Calculated properties

We ran PBEsol on the Au_Fe defect in iron aluminate (I41/amd) (1/4 substitution) and found that its energy of substitution is 2.6 eV. When the (11-20) surface of BaAgAs (P63/mmc) (4.6 Å film) is calculated with WC, the electron affinity (EA) is 2.2 eV. When a 2D form of Ga2TeSe (R3m) (3 layers thick) is calculated with PBEsol+D3, the calculated electronic band gap is 0.6 eV. Experimentally, GaTe0.5Se0.5 (alloy, monoclinic, C2/m) has a band gap of 1.8 eV (nanostructure, photoluminescence). When La3YN4 (Pm-3m) is calculated with r2SCAN (remark: doubtful: it includes the strain energy of another functional's geometry), the formation energy from the elements is -1.6 eV/atom. We ran PET-OMAD-S (machine-learned potential) on the (11-20) surface of In2AlP2As (P3m1) (4.2 Å film) and found that its surface energy σ is 0.6 J m-2. We ran PBE+D3(BJ) on a sheet of PdTa2S4Se2 (Cm) (2 layers) and found that its average nearest-neighbor distance is 2.434 Å, its z_max − z_min of the atomic positions is 9.720 Å and its average interlayer spacing is 5.904 Å. When a 2D form of Sc6Se3Te2S4 is calculated with PBE (remark: doubtful: it includes the strain energy of another functional's geometry), the formation energy from the elements is -1.7 eV/atom. When Hf3CN2 (P2/m) is calculated with optB88-vdW (remark: doubtful: it includes the strain energy of another functional's geometry), the formation energy from the elements is -1.9 eV/atom. When ZnCd2S2Se (Imm2) is calculated with PBEsol, the volume is 24 Å³/atom. We ran PBEsol on the (010) surface of ZnPbS2 (Cm) (3.8-Å-thick slab) (remark: doubtful: the cells may differ in a second way, such as a distortion that only some of them made, so their differences needn't come from the stated change) and found that its average nearest-neighbor distance is 2.357 Å, its slab thickness between the outermost nuclei is 1.729 Å and its minimum nearest-neighbour distance is 2.250 Å. We ran PBEsol on the (100) surface of PtHfGe2 (Pmn21) (7.6-Å-thick slab) and found that its surface energy σ is 1.6 J m-2. When a sheet of ZrAsBr (P3m1) (2 layers) is calculated with MACE-MPA-0+D3(BJ) (machine-learned potential), the cleavage energy is 0.6 J m-2. When the (001) surface of SnGe3 (C2/m) (21.5 Å film, hydrogen-capped) is calculated with r2SCAN (remark: doubtful: it includes the strain energy of another functional's geometry), the surface energy referenced to the bulk and molecular H2 is 0.661 J m-2. We ran HSE06@PBE on 3R-zirconium dichloride and found that its calculated electronic band gap is 1.3 eV. We ran PBEsol on scandium tantalate (I-4m2) and found that its volume is 13 Å³/atom. When AlGaSc2O6 (R3) is calculated with r2SCAN, the a-axis length is 5.097 Å and the lattice parameter c is 13.77 Å. We ran PBE on the O_i⁰ defect in MoSi2-type CuHf2 (I4/mmm) (27-atom supercell, Hf-rich conditions) (remark: doubtful: it includes the strain energy of another functional's geometry) and found that its energy of formation is -4.3 eV. We ran r²SCAN+SOC on a neutral Sb vacancy (next to 5 S and 1 Te) in a sheet of Sb4S3Te3 (20-atom cell, from the pure elements) (remark: doubtful: it includes the strain energy of another functional's geometry) and found that its energy of formation is 1.1 eV. When a sheet of PbZrS2F2 (P4mm) (3 layers) is calculated with LDA (remark: doubtful), the workfunction is 7.1 eV. When the As_Si defect (site 1 of 4) in Pt3TiSi4 (Pm) (1/16 substitution) is calculated with SevenNet-l3i5 (machine-learned potential), the energy of substitution is 0.1 eV. When the (100) surface of In5P3As2 (I-4m2) (6.4 Å film) is calculated with PBE, the average nearest-neighbor distance is 2.598 Å, the slab thickness between the outermost nuclei is 4.888 Å and the minimum nearest-neighbour distance is 2.555 Å. We ran r2SCAN on the (010) surface of sodium cuprate(III) (C2/m) (6.9-Å-thick slab) and found that its ionisation energy is 3.9 eV. When the Al_V⁰ defect in V3Al3N8 (P-6) (28 atoms/cell) is calculated with BLYP (remark: doubtful: a reported test of magnetic order or of stability may not show what is said of it), the mean density of states in a window of roughly ±0.4 eV centred on E_F is 0.018 states/eV per atom. When the (11-20) surface of CdInAlO4 (R3m) (6.7 Å film) is calculated with PBE, the ionisation energy is 6.0 eV. We ran PBE on the (110) surface of zinc-blende AlAs (F-43m) (18.2 Å film) and found that its calculated electronic band gap is 1.0 eV. When bulk AlAs (F-43m) is measured, the band gap is 2.2 eV (298 K). When the V_Si⁰ defect (next to 4 Co) in Co3NiSi8 (Cmmm) (24-atom cell, μ_i = μ_i(pure element)) is calculated with PBEsol, the energy of formation is 2.7 eV. When the (0001) surface of ilmenite-type cadmium metastannate (15.0-Å-thick slab) is calculated with vdW-DF-cx, the calculated direct band gap is 1.483 eV. When bulk CdSnO3 (ilmenite, R-3) is measured, the band gap is 3.07 eV. When tin (P6/mmm) is calculated with PBEsol, the mean density of states in a window of roughly ±0.4 eV centred on E_F is 0.506 states/eV per atom. When the (10-10) surface of GaPtY (P-62m) (12.6-Å-thick slab) is calculated with r2SCAN, the average nearest-neighbor distance is 2.727 Å, the slab thickness between the outermost nuclei is 11.17 Å and the minimum nearest-neighbour distance is 2.624 Å. We ran PBE on the (100) surface of ruthenium dioxide (P42/mnm) (11.2-Å-thick slab) and found that its surface energy σ is 1.4 J m-2. When the (010) surface of Al8YK (C2/m) (8.6-Å-thick slab) is calculated with PBE, the mean density of states in a window of roughly ±0.2 eV centred on E_F is 0.407 states/eV per atom. We ran optB88-vdW on BiSbSeTe2 (R3m) (remark: doubtful: it includes the strain energy of another functional's geometry) and found that its formation energy from the elements is -0.2 eV/atom.